Simulation summary

Within r2SCAN, CsNaPdSe2 (Imm2) is found to have a conduction-band effective mass of 0.66 m_0. SnSi7C2Ge6 (R3m) was studied in PET-OMat-S (machine-learned potential), where its modulus of rigidity (Hill average) equals 51.43 GPa, its Young's modulus (Voigt–Reuss–Hill average) equals 127.0 GPa, its C11 equals 146.2 GPa, its C12 equals 47.80 GPa, its C13 equals 36.73 GPa and its C33 equals 185.3 GPa. Within revPBE0, the barium scandium gold telluride BaScAuTe3 (Cmcm) (-2.4% isotropic strain within the (001) plane) is found to have a calculated direct band gap of 1.765 eV. Within SevenNet-l3i5 (machine-learned potential), intermetallic Cr3Pt4Cu (P4/mmm) (remark: not the ground state) is found to have a formation energy from the elements of -0.2 eV per atom. SnH2F2 (C2/c) was studied in RPA@r2SCAN, where its formation energy from the elements equals -1.2 eV per atom. Within DD-RSH-CAM, the tungsten molybdenum telluride WMoTe4 (Amm2) is found to have a calculated Eg of 1.3 eV. NaTaO2 (P63/mmc) was studied in HSE06, where its volume per atom equals 11 Å³ per atom. Within PET-MAD-S 1.6 (machine-learned potential), Cs2ZrClBr5 (I4mm) is found to have a C44 of 7.72 GPa, an isotropic Poisson ratio (VRH) of 0.260, an aggregate compressional wave velocity VP of 2.220 km/s, a polycrystalline shear wave velocity of 1.264 km/s and a θD from elastic constants of 127.0 K. Within r2SCAN, Mg3BeTeS3 (Amm2) is found to have a volume per atom of 23 Å³ per atom. Within SevenNet-l3i5 (machine-learned potential), the yttrium carbide YC (Cmcm) is found to have a volume per atom of 15 Å³ per atom. Within rMS-RPBEl, intermetallic Nb3W2 (I4/mmm) is found to have a volume per atom of 17 Å³ per atom. the strontium zirconium titanium oxide Sr2ZrTiO6 (Fm-3m) was studied in r2SCAN+rVV10, where its conduction-band effective mass equals 0.62 m_0. GeI3 (R-3) was studied in rev-vdW-DF2, where its volume per atom equals 42 Å³ per atom. Within r2SCAN, the cobalt platinum nickel silicide CoPt2Ni3Si6 (P4mm) is found to have a cell length a of 3.246 Å, a unit cell dimension c of 14.23 Å, a volumetric mass density of 8.785 g/cm³, a nearest-neighbor distance averaged over all atoms of 2.321 Å, a smallest first-neighbour distance of cobalt of 2.221 Å and a first-shell Co bond distance (max.) of 2.445 Å. Within HISS, EuNi4Sb2 (R-3m) is found to have a calculated Eg of 0.0 eV. Within r2SCAN, intermetallic Ag4CuIn3 (P3m1) is found to have a cell length a of 3.107 Å, a unit cell dimension c of 18.18 Å, a volumetric mass density of 9.171 g/cm³, a nearest-neighbor distance averaged over all atoms of 2.841 Å, a smallest first-neighbour distance of copper of 2.669 Å and a first-shell Cu bond distance (max.) of 2.724 Å. Within PET-OMat-S (machine-learned potential), Ag2CdGeSeTe3 (Aem2) (Cm order with 42% unlike pairs) is found to have a modulus of rigidity (Hill average) of 13.49 GPa, a Young's modulus (Voigt–Reuss–Hill average) of 36.32 GPa, a maximum phonon frequency at Γ (simulation cell) of 226.6 cm⁻¹, a total energy with respect to the Cm configuration with 50% unlike-atom pairs of 0.756 meV per atom, an isotropic Poisson ratio (VRH) of 0.346 and an aggregate compressional wave velocity VP of 3.184 km/s. Within MACE-MPA-0 (machine-learned potential), the barium cadmium oxide Ba3CdO4 (Cmmm) (remark: without LO-TO splitting) is found to have a top zone-centre optical mode of 401 cm⁻¹. Within WC, L10 PtCo is found to have a near-Fermi-level density of states (DOS, window half-width ≈ 0.2 eV) of 1.104 states/eV per atom, an average Fermi velocity of 3.759 10⁵ m/s, a spin polarisation of the electronic states near the Fermi level of -64.70 % and a maximum atom-resolved spin moment of 1.933 μ_B. In the lab, PtCo (P4/mmm) shows an ordered moment of 1.7 μB (for Co, on a powder). Within r2SCAN, the niobium boride Nb5B6 (Cmmm) (-0.8% isotropic strain within the (100) plane) is found to have a volume per atom of 11 Å³ per atom. Within LDA (VWN), intermetallic ReFe2Al (F-43m) (lattice parameters set to MnFe2Al values) is found to have a near-Fermi-level density of states (DOS, window half-width ≈ 0.2 eV) of 0.984 states/eV per atom, an average Fermi velocity of 2.014 10⁵ m/s, a spin polarisation of the electronic states near the Fermi level of -15.17 % and a maximum atom-resolved spin moment of 1.796 μ_B. the silver cadmium mercury bromide Ag4CdHgBr8 (Amm2) was studied in PBEsol, where its threshold energy for strong absorption (10 per micrometer) equals 2.800 eV, its reflectance R at λ = 589 nm equals 16.60 %, its optical constant n at 589 nm equals 2.325, its absorption index k at 589 nm equals 0.309, its optical constant n at 193 nm equals 2.472 and its absorption index k at 193 nm equals 0.875. Within PET-OMat-S (machine-learned potential), the strontium platinum lithium antimonide Sr2Pt3LiSb4 (P-4m2) (remark: without LO-TO splitting) is found to have a top zone-centre optical mode of 338 cm⁻¹. wurtzite CdSe (P63mc) (+2.4% uniaxial strain parallel to [1-100]) was studied in DD-r2SCANH, where its calculated Eg equals 1.9 eV. As measured, unstrained CdSe (wurtzite, P63mc) has a band gap of 1.73 eV. Within r2SCAN, PrGaO3 (Pm-3m) is found to have a near-Fermi-level density of states (DOS, window half-width ≈ 0.2 eV) of 1.465 states/eV per atom, a spin polarisation of the electronic states near the Fermi level of 100 % and a maximum atom-resolved spin moment of 1.852 μ_B. Hf4InC2Bi (P-6m2) (on the lattice of Hf4InC2Sb) was studied in PBEsol, where its near-Fermi-level density of states (DOS, window half-width ≈ 0.2 eV) equals 0.287 states/eV per atom. Within PBEsol, intermetallic CsNaTlBi (R3m) is found to have a calculated Eg of 0.5 eV. NaCuMnSe2 (Cm) was studied in SOGGA11, where its maximum atom-resolved spin moment equals 4.050 μ_B. TiSiO4 (Pmmm) (-1% isotropic strain within the (001) plane) was studied in PBEsol (remark: doubtful), where its average high-frequency dielectric constant equals 5.782 and its directionally averaged long-wavelength refractive index equals 2.405. the barium aluminum tin oxide BaAl2SnO6 (P4/mmm) was studied in PBEsol, where its volume per atom equals 11 Å³ per atom. intermetallic Sr2MgBi2 (Cmc21) was studied in PBEsol, where its volume per atom equals 35 Å³ per atom. Within PET-OMAD-S (machine-learned potential), Zn2PAs3 (Cmc21) (remark: without LO-TO splitting) is found to have a top zone-centre optical mode of 375 cm⁻¹.